Calculated properties

At the DFT (r2SCAN) level, Ba2CoIr3As4 (No. 21) shows an average DOS within approximately ±0.4 eV of the Fermi level of 0.496 states/eV per atom, a spin polarization near the Fermi level of 11.63 %, a maximum zone-centre phonon frequency ω_max of the modelled cell of 254.6 cm^-1, a max. atomic spin moment ms of 1.109 μ_B and an enthalpy of mixing ΔH_mix from the I4/mmm end members BaIr2As2 and BaCo2As2 of -9.076 meV atom⁻¹.
According to r2SCAN+D4, CsBaCO3F (P-6m2) has a lowest ω_opt(Γ) (< 0 if imaginary) of 69.24 cm^-1, a ⟨ε∞⟩ of 2.442, a directionally averaged long-wavelength refractive index of 1.563 and a birefringence n∥ − n⊥ relative to the optic axis of -0.099.
At the DFT (LDA) level, WC-type ruthenium monoboride shows an average DOS within approximately ±0.2 eV of the Fermi level of 0.266 states/eV per atom and an average vF of 6.793 10⁵ m/s.
According to SCAN+rVV10, Mg3CdTeS3 (No. 160) (+1% uniaxial strain along [11-20]) has a calculated band gap of 1.99 eV.
At the DFT-PBEsol level, MoAu3 (P63/mmc) (on the lattice of MoIr3) shows a bulk resistivity at room temperature of 38.7 micro-ohm cm.
According to DFT-PBEsol, Cd4HgSeTe4 (No. 82) has a heat of formation of -0.37 eV atom⁻¹.
According to optB86b-vdW, NaLiBe2Sb2 (No. 164) has a directionally averaged hole effective mass (harmonic mean) of 0.299 m_e.
At the DFT (r2SCAN) level, Rh2ZnIn (No. 123) (-2% biaxial strain in the (110) plane) shows an atomic volume of 14.5 Å3/atom.
At the hybrid DFT (HSE06) level, Mg4Bi2AsPO12 (No. 38) shows a calculated band gap of 4.95 eV.
At the DFT-PBEsol level, Sc3InN4 (No. 139) (at 4.5 GPa) shows a lowest ω_opt(Γ) (< 0 if imaginary) of 172.3 cm^-1, an isotropic average of the lattice thermal conductivity tensor at room temperature of 19.74 W m⁻¹ K⁻¹, a basal-plane (⊥ c) lattice thermal conductivity at room temperature of 20.84 W m⁻¹ K⁻¹, a lattice contribution to the c-axis thermal conductivity at room temperature of 17.55 W m⁻¹ K⁻¹ and a Tr(κL)/3 at room temperature with zero isotopic mass variance of 19.77 W m⁻¹ K⁻¹.
At the HSE06+D3 level, fluorine (No. 64) shows a c-axis length of 6.762 angstrom, a D_calc of 2.027 g/cm3, an average nearest-neighbor distance ⟨dNN⟩ of 1.389 angstrom, a distance from fluorine to the closest atom in its first coordination shell of 1.389 angstrom and a largest F–ligand distance in the first coordination shell of 1.389 angstrom. Experimentally, F2 (solid) has a density of 1.9 g/cm³.
At the DFT (r2SCAN) level, Cu2CdGeS2Te2 (No. 42) (remark: without LO-TO splitting) shows a top zone-centre optical mode of 312 cm^-1.
According to DFT (r2SCAN), RbLiMg3O4 (Cm) has a heat of formation of -2.44 eV atom⁻¹.
According to CHGNet 0.3.0 (machine-learned potential), VPt3 (Pm-3m) (+3% uniaxial strain along [001]) has an energy relative to the unstrained structure of 2.629 meV atom⁻¹ and a σ (uniaxial, tension positive) of 1.778 GPa.
At the DFT (LDA) level, Cd3ZnSe4 (P-43m) shows a calculated band gap of 0.42 eV.
At the SevenNet-l3i5+D3(BJ) (machine-learned potential) level, LaAuS3 (No. 11) shows an atomic volume of 24.3 Å3/atom.
At the MACE-MPA-0 (machine-learned potential) level, MgTaZn (No. 129) shows a lowest ω_opt(Γ) (< 0 if imaginary) of 25.13 cm^-1.
At the r2SCAN+D3(BJ) level, tantalum disulfide (No. 166) shows an atomic volume of 19.7 Å3/atom. Experimentally, TaS2 (Fmm2) has a volume of 35.06 Å³/atom (diffraction).
At the rVV10 level, TaWMo2S8 (No. 156) (+1% biaxial strain in the (0001) plane) shows a lowest ω_opt(Γ) (< 0 if imaginary) of 16.35 cm^-1.
According to WC, Mg2Zn3S4Se (No. 44) (remark: doubtful) has a directionally averaged hole effective mass (harmonic mean) of 0.502 m_e.
According to DFT (r2SCAN), MgCd3SeTe3 (No. 5) (on the lattice of MgMn3SeTe3) (remark: doubtful) has a maximum zone-centre phonon frequency ω_max of the modelled cell of 301.9 cm^-1.
At the DFT (LDA) level, CrPd3 (No. 221) (on the lattice of CrRh3) shows an average DOS within approximately ±0.2 eV of the Fermi level of 1.078 states/eV per atom, an average vF of 2.788 10⁵ m/s, a spin polarization near the Fermi level of 64.42 % and a max. atomic spin moment ms of 2.290 μ_B.
At the DFT-PBEsol level, Cd2Mg5Se7 (No. 160) shows a C13 of 33.78 GPa, a C33 of 76.96 GPa, a C44 of 13.04 GPa, a Poisson's ratio (Voigt–Reuss–Hill average) of 0.360, an aggregate compressional wave velocity VP of 4.146 km/s and a polycrystalline shear wave velocity of 1.939 km/s.
According to DFT (r2SCAN), Cs2KInBr4 (No. 10) (at 3 GPa) has a lattice constant a of 8.171 angstrom, a lattice parameter b of 4.597 angstrom, a c-axis length of 8.194 angstrom, a D_calc of 4.203 g/cm3, an average nearest-neighbor distance ⟨dNN⟩ of 3.248 angstrom and a distance from bromine to the closest atom in its first coordination shell of 3.172 angstrom.